Simulation summary

## orthorhombic CsRb<sub>2</sub>Mg<sub>12</sub>As<sub>9</sub> [Cmmm]
SevenNet-0 (machine-learned potential) results
ΔE<sub>f</sub>: -0.65 eV/atom

## monoclinic CoIrPt<sub>4</sub>Al<sub>8</sub> [C2/m]
MACE-MPA-0 (machine-learned potential) results
B<sub>0</sub>: 169 GPa

## wurtzite-derived magnesium germanium nitride, Zn substitutional on Mg, 1 out of 8
HSE results
calculated max. energy gap near E<sub>F</sub>: 4.043 eV
calculated ε(lowest unoccupied) − ε(highest occupied): 4.043 eV
experiment: MgGeN2 (Pna21): band gap 4.28 eV (film, optical transmittance)

## Y<sub>3</sub>Rh<sub>2</sub>Sn, film with its surfaces parallel to the (101) planes, ca. 10 Å thick, in the ordered crystal's own setting, outermost Rh sites occupied by Co
HSEsol results
electronic density of states near the Fermi level (within about 0.2 eV): 0.373 states/eV per atom